DFT results

Formula & Space group & Case & Method & Remark & Result & experimental value \\
\hline
BaSrCuAsO & Pm & - & HSE06 & - & calculated electronic band gap 1.27 eV & - \\
monoclinic TiIrAu (100) & C2/m & 13.1 Å film & GAM & doubtful: it includes the strain energy of another functional's geometry & surface energy γ 1.66 J/m² & - \\
tetragonal NiO & I4/mmm & - & HSE06 & - & calculated electronic band gap 3.00 eV & NiO (rocksalt, Fm-3m): band gap 3.8 eV (reflectance) \\
hexagonal Ti$_{2}$SiN & P6$_{3}$/mmc & Bi$_{Si}$ center, 1 in 8 & r2SCAN+SOC & - & electronic density of states near the Fermi level (within about 0.4 eV) 0.496 states/eV per atom & - \\
monoclinic Zn$_{6}$S$_{2}$SeTe$_{3}$ & Cm & - & PET-OMat-S (machine-learned potential) & - & volume per atom 25.2 Å³/atom & - \\
tetragonal TaRh$_{5}$Ga$_{4}$ & P4/mmm & - & MACE-MPA-0 (machine-learned potential) & - & bulk modulus K 195 GPa & - \\
Na2Nb2Se3S & P3m1 & neutral Na vacancy (next to 3 S and 3 Se), 32-atom cell, from the pure elements & LDA & doubtful: it includes the strain energy of another functional's geometry & formation energy E$_{f}$ 1.40 eV & - \\
rhombohedral Yb$_{3}$Pt$_{4}$ & R$\bar{3}$ & neutral V$_{Pt}$ center (site 2 of 3), 28-atom cell & HLE17 & - & electronic density of states near the Fermi level (within about 0.4 eV) 0.382 states/eV per atom & - \\
monoclinic K$_{2}$LiBO$_{3}$ & C2 & neutral V$_{O}$ center (site 2 of 3), 28-atom cell & PBEsol & - & calculated widest band gap in the vicinity of the Fermi level 1.990 eV; calculated energy of the lowest unoccupied state relative to the highest occupied state 1.990 eV & - \\
monoclinic NaLiPb$_{2}$S$_{3}$ & Cm & - & HSE06 & - & volume per atom 26.3 Å³/atom & - \\
tetragonal LaNiGe & P4/nmm & - & r2SCAN & - & electronic density of states near the Fermi level (within about 0.4 eV) 0.763 states/eV per atom & - \\
SnPbSi8Ge8C2 & P1 & - & PET-OMat-S (machine-learned potential) & - & volume per atom 20.6 Å³/atom & - \\
rhombohedral CoAg$_{2}$Cu (11$\bar{2}$0) & R3m & 4.1 Å film & HSE06 & - & work function 4.12 eV & - \\
rhombohedral In$_{6}$AlP$_{7}$ & R3m & - & HSE06 & doubtful: it includes the strain energy of another functional's geometry & ΔE$_{f}$ -0.37 eV atom⁻¹ & - \\
Mg2Pt & I4/mcm & Al substituting for Mg, 1 in 16 & PBEsol & - & ΔE$_{sub}$ -0.16 eV & - \\
tetragonal Nb$_{2}$FeB$_{2}$ & P4/mbm & neutral B$_{i}$ center, 30-atom cell & GAM & - & electronic density of states near the Fermi level (within about 0.4 eV) 0.392 states/eV per atom; spin polarization ratio near the Fermi energy 1.93 %; total spin moment per cell 11.92 Bohr magnetons; maximum spin magnetic moment on a single atom 2.309 Bohr magnetons & - \\
triclinic Ca$_{4}$GeTe$_{3}$S$_{2}$ & P1 & - & TPSS & doubtful & electron band mass 0.46 m_e & - \\
orthorhombic CsZnAgS$_{2}$ & Cmme & - & HSE06 & - & ΔE$_{f}$ -0.87 eV atom⁻¹ & - \\
MgAl2O4 & Cmcm & P substituting for Mg, 1 in 10 & r2SCAN+D3(BJ)-ATM & - & total spin moment per cell 1 Bohr magnetons; maximum spin magnetic moment on a single atom 0.268 Bohr magnetons & - \\
hexagonal Zr$_{2}$V$_{3}$Ir & P6$_{3}$/mmc & - & HSE06 & - & calculated electronic band gap 0.00 eV & - \\
monoclinic In$_{5}$NAsP$_{2}$Sb & Pm & - & PET-OMAD-S (machine-learned potential) & - & isotropic shear modulus μ (Hill approximation) 22.58 GPa; Hill Young's modulus E$_{H}$ 60.29 GPa; frequency of the highest optical mode at Γ in the computed cell 497.3 cm-1; mixing energy relative to In$_{5}$NAs$_{3}$Sb and In$_{5}$NP$_{3}$Sb in the R3m structure 1.944 meV atom⁻¹; Poisson's ratio from the Hill-averaged bulk and shear moduli 0.335; Vickers hardness H$_{V}$ from an empirical formula 3.410 GPa & - \\
tetragonal AuCu$_{2}$Zn (100) & I4/mmm & 5.6 Å film & r2SCAN & - & surface energy γ 1.37 J/m² & - \\
cubic NbOsSb & F$\bar{4}$3m & neutral Os$_{Sb}$ center, 24-atom cell & LAK & - & calculated widest band gap in the vicinity of the Fermi level 0.236 eV; calculated energy of the lowest unoccupied state relative to the highest occupied state 0.000 eV & - \\
triclinic ordered Hf$_{0.75}$Zr$_{0.25}$S$_{0.75}$Se$_{1.25}$ & P1 & - & B3LYP & - & calculated widest band gap in the vicinity of the Fermi level 1.611 eV; calculated energy of the lowest unoccupied state relative to the highest occupied state 1.611 eV & - \\